When ZnO (+1.2% biaxial strain in the (0001) plane) is calculated with GGA-PBEsol, the lowest q = 0 optical phonon frequency ν_opt (minus sign if imaginary) is 94.24 cm⁻¹, the directionally averaged lattice thermal conductivity κL at 300 K is 46.93 W/(m K), the in-plane (⊥ c) lattice thermal conductivity at 300 K is 45.89 W/(m K), the lattice thermal conductivity in the c direction at 300 K is 49.00 W/(m K) and the average lattice thermal conductivity of the isotopically pure crystal at 300 K is 51.61 W/(m K). Experiment gives unstrained ZnO (P63mc) a thermal conductivity of 60 W/(m K) (300 K) and a thermal conductivity of 54 W/(m K) (single crystal, along c, 300 K). Experiment gives unstrained ZnO (wurtzite, P63mc) a thermal conductivity of 60 W/(m K) (in the basal plane).
When CsCl-type TaMo is calculated with revPBE, the N(E) within ~0.2 eV of EF is 0.652 states/eV per atom, the Fermi-surface average of vF is 7.289 10⁵ m/s, the Drude ħω_p (rms average over x, y and z) is 7.769 eV and the direction-averaged ρλ is 7.014 10⁻¹⁶ Ω m².
We ran GGA-PBEsol on PbMgSeTe (R3m) and found that its calculated minimum direct band gap is 0.890 eV.
When alpha-KHF2 (I4/mcm) (at 16 GPa) is calculated with PET-OMAD-S (machine-learned potential), the V/N is 10.2 Å³/atom. Experiment gives KHF2 (I4/mcm) at ambient pressure a volume of 13.68 Å³/atom (diffraction).
We ran r²SCAN on ZrNbMoC2 (R3m) and found that its compression modulus is 229 GPa.
When cubic diamond (C) (+1% biaxial strain in the (001) plane) is calculated with GGA-PBEsol, the direction-averaged n(0) is 2.429 and the birefringence Δn (ne − no) is -0.029. When unstrained C (diamond, Fd-3m) is measured, the refractive index is 2.42 (average index). When unstrained C (graphite, P63/mmc) is measured, the size of the birefringence is 0.5 (single crystal).
When AlInP2 (P-4m2) is calculated with GGA-PBEsol, the isotropic aggregate VS is 3.199 km/s and the elastic Debye temperature θD is 375.1 K.
When ThCr2Si2-type Co2ScSi2 is calculated with PET-OMAD-S (machine-learned potential), the compression modulus is 162 GPa.